Calculated properties

formula & space group & system & experiment & theory & result \\
\hline
LiAlH4 & Pnc2 & - & - & r2SCAN meta-GGA & net moment 0.00 μB per atom \\
N$_6$Ra & C2/c, No. 15 & compare: mixture & - & RPBE & volume in RPBE 21.26 Å³ per atom; formation energy in RPBE -0.003 eV per atom \\
U3CuSb5 & P63/mcm & - & - & r²SCAN+rVV10 & calculated band gap 0.00 eV \\
Cs2NaMoBr6 & Fm-3m & - & - & r²SCAN+rVV10 & energy of formation -1.54 eV per atom \\
FeRbS$_2$ & Immm, No. 71 & - & FeRbS2 (C2/c): density 3.21 g/cm³ (X-ray density, X-ray diffraction) & r2SCAN meta-GGA & density 3.15 g/cm³; energy above competing phases 9 meV/atom; cohesive energy 3.88 eV/atom \\
H$_6$LiNa$_2$Ni & Fm$\bar{3}$m, No. 225 & - & - & r2SCAN meta-GGA & net moment 0.09 μB per atom \\
Fe4B6O13 & I-42m & element: Fe & - & r²SCAN+U+V (U and V by linear response) & largest moment of an atom by r2SCAN+U+V 3.39 μB \\
MgRu$_2$U & Fm$\bar{3}$m, No. 225 & - & - & DFT (PBE) & largest atomic moment 1.24 μB; magnetisation 0.20 T; size of the spin polarisation at Fermi level 69 %; lead of parallel spins over the best other order 33 meV per magnetic atom \\
LiSiB & P63mc & - & - & r2SCAN meta-GGA & volume 10.3 Å³ per atom \\
Cl$_3$Lu & Immm, No. 71 & - & - & DFT (PBE) & volume 32.9 Å³ per atom \\
rocksalt EuS & - & - & volume 26.58 Å³/atom (diffraction) & DFT (PBE) & volume 25.0 Å³ per atom \\
Be$_2$CaSi$_2$ & I4/mmm, No. 139 & non-spin-polarized & - & r2SCAN meta-GGA & shear modulus 33 GPa; Young's modulus 88 GPa \\
CrO$_6$V$_4$ & P1, No. 1 & - & - & r²SCAN+U & net moment 0.00 μB per atom \\
Mg$_4$O$_8$SiTi & P2$_1$/m, No. 11 & - & - & r²SCANh & energy of formation -3.10 eV per atom \\
MgMnS2 & Pmma & - & - & r²SCAN+rVV10 & volume 17.3 Å³ per atom \\
Ba$_3$BrMn$_2$O$_5$ & P4/mmm, No. 123 & - & - & r²SCAN+rVV10 & energy of formation -2.62 eV per atom \\